First-principles data

iron oxybromide (P2/c, No. 13)
functional: DFT-LDA
volume per atom: 16.0 Å³/atom

TiVIr$_6$ (P$\bar{6}$m2, No. 187), under an applied pressure of 10 GPa
functional: HSEsol
volume per atom: 13.2 Å³/atom

FrAgCu$_2$S$_2$ (C2/c, No. 15), atomic ordering with P$\bar{1}$ symmetry
functional: r2SCAN meta-GGA
volume per atom: 29.7 Å³/atom

Ba2 Cd1 Sr1 Te4 (Imma), Imma-ordered, unlike-pair fraction 46%
functional: HSE06 hybrid DFT
volume per atom: 38.1 Å³/atom

antimony pentachloride (P2$_1$/c, No. 14)
functional: rVV10
volume per atom: 27.0 Å³/atom
measured: volume = 27.27 Å³/atom (diffraction)

IrPd$_3$Ge$_4$ (Pm, No. 6)
functional: r2SCAN meta-GGA
volume per atom: 16.0 Å³/atom

strontium copper oxychloride (I4/mmm, No. 139), uniaxial strain ε = +2% along [110]
functional: PET-OMat-S (machine-learned potential)
volume per atom: 18.4 Å³/atom
measured: unstrained Sr2CuO2Cl2 (I4/mmm): volume = 17.63 Å³/atom (diffraction)

Ni$_3$Te$_4$ (R$\bar{3}$m, No. 166), under an applied pressure of 20 GPa
functional: HSE06 hybrid DFT
volume per atom: 16.9 Å³/atom

BaFeSbO$_6$ (P312, No. 149), nonmagnetic calculation
functional: r2SCAN meta-GGA
volume per atom: 14.6 Å³/atom

Nb$_5$Cr (Cmmm, No. 65), +2% biaxial strain parallel to (001)
functional: DFT (PBEsol)
volume per atom: 16.8 Å³/atom

Ba3SrSn2O6 (P-3m1)
functional: HSE06 hybrid DFT
volume per atom: 20.0 Å³/atom

ThCuPO (P4/nmm)
functional: DFT (PBEsol)
volume per atom: 15.3 Å³/atom

Ni2CuSn (Fm-3m), +3% uniaxial strain along [110]
functional: HSE06 hybrid DFT
volume per atom: 13.0 Å³/atom
measured: unstrained Ni2CuSn (Fm-3m): volume = 13.05 Å³/atom (diffraction)

FeRu$_3$Al$_{12}$ (Amm2, No. 38), -2.25% biaxial strain parallel to (001)
functional: DFT (PBEsol)
volume per atom: 16.2 Å³/atom

C$_6$H$_{11}$F$_6$N$_2$P (P2$_1$/c, No. 14)
functional: DFT-LDA
volume per atom: 8.6 Å³/atom
measured: volume = 9.88 Å³/atom (173 K, diffraction)

LaRu2FeO6 (R3), -2.4% biaxial strain in the (0001) plane
functional: r2SCAN meta-GGA
volume per atom: 11.5 Å³/atom

Hf$_6$VSb$_2$ (P$\bar{6}$2m, No. 189), under an applied pressure of 6 GPa
functional: DFT (PBEsol)
volume per atom: 19.7 Å³/atom

Pb2Cu2ZnO2S2 (I4/mmm)
functional: LDA+U
volume per atom: 14.6 Å³/atom

fluorine (R$\bar{3}$m, No. 166), under an applied pressure of 2 GPa
functional: DFT-LDA
volume per atom: 10.3 Å³/atom

LuSnO (P4/nmm, No. 129)
functional: SCAN+rVV10
volume per atom: 18.7 Å³/atom

BaSrLa$_2$N$_2$O$_2$ (R3m, No. 160), ordered R3m structure with 20% unlike-atom pairs
functional: DFT (PBEsol)
volume per atom: 18.5 Å³/atom

C$_{16}$H$_4$I$_4$As$_4$ (P$\bar{1}$, No. 2), under an applied pressure of 1.5 GPa
functional: r2SCAN+D3(BJ)
volume per atom: 16.0 Å³/atom

Cu2InGa4 (C2/m), -3% biaxial strain in the (100) plane
functional: r2SCAN meta-GGA
volume per atom: 16.7 Å³/atom

TaNb2MoW12 (Fmmm), at 12 GPa
functional: DFT (PBEsol)
volume per atom: 15.4 Å³/atom

Ga$_2$Al$_2$AsSb$_3$ (Pmm2, No. 25), atomic ordering with Pm symmetry
functional: PET-OMAD-S (machine-learned potential)
volume per atom: 27.2 Å³/atom

CuNiSnSe$_4$ (Imma, No. 74)
functional: DFT (PBEsol)
volume per atom: 20.6 Å³/atom

In$_4$NPAs$_2$ (P3m1, No. 156), under an applied pressure of 2 GPa
functional: PET-MAD-S 1.6 (machine-learned potential)
volume per atom: 23.6 Å³/atom

Cu$_8$Al (I4/mmm, No. 139)
functional: MACE-MPA-0 (machine-learned potential)
volume per atom: 12.2 Å³/atom

B2 cesium bromide, -1.6% biaxial strain parallel to (110)
functional: DFT (PBEsol)
volume per atom: 37.5 Å³/atom

C$_8$H$_9$NOS (P$\bar{1}$, No. 2)
functional: rVV10
volume per atom: 9.7 Å³/atom
measured: volume = 10.35 Å³/atom (223 K, diffraction)

Pt$_2$Ni$_3$B$_2$ (C2/m, No. 12), under an applied pressure of 4.5 GPa
functional: MACE-MPA-0 (machine-learned potential)
volume per atom: 10.5 Å³/atom

Ga3Al5As3Sb5 (R3m)
functional: vdW-DF2
volume per atom: 29.8 Å³/atom